* α-lithium aluminate: r2SCAN volume 8.0 Å3/atom [measured: LiAlO2 (P41212): volume 10.43 Å³/atom (345 K, diffraction)]
* Al₂NP (P3m1): r2SCAN volume 14.9 Å3/atom
* W4Ag3 (Fmm2), -3% uniaxial strain along [001]: SevenNet-l3i5 (machine-learned potential) volume 16.7 Å3/atom
* ordered Mg₀.₅Zn₀.₅O (P4/mmm), biaxial ε_∥ = -3%, (001) plane: PBEsol volume 9.3 Å3/atom
* Au₂PdSn (Fm-3m): LDA volume 17.1 Å3/atom
* Cd₂HgS₂Se (P3m1): PBE+D3(BJ) volume 26.4 Å3/atom
* W₅GeSi₂ (Ima2), biaxial ε_∥ = -1.2%, (100) plane: PBEsol volume 14.3 Å3/atom
* IrNiCu₄Ga₄ (P4mm), -0.75% [001] uniaxial strain: PBEsol volume 12.8 Å3/atom
* Ag2NiSn (P4/nmm): r2SCAN volume 16.6 Å3/atom
* sodium disulfide (Pm-3m): PET-MAD-S 1.6 (machine-learned potential) volume 19.0 Å3/atom [measured: NaS (R-3m): volume 26.23 Å³/atom (diffraction)]
* BN (F-43m): LAK volume 6.0 Å3/atom [measured: volume 5.91 Å³/atom (diffraction)]
* Ta₂W₃CN₄ (Amm2), -0.5% [001] uniaxial strain: PET-MAD-S 1.6 (machine-learned potential) volume 10.4 Å3/atom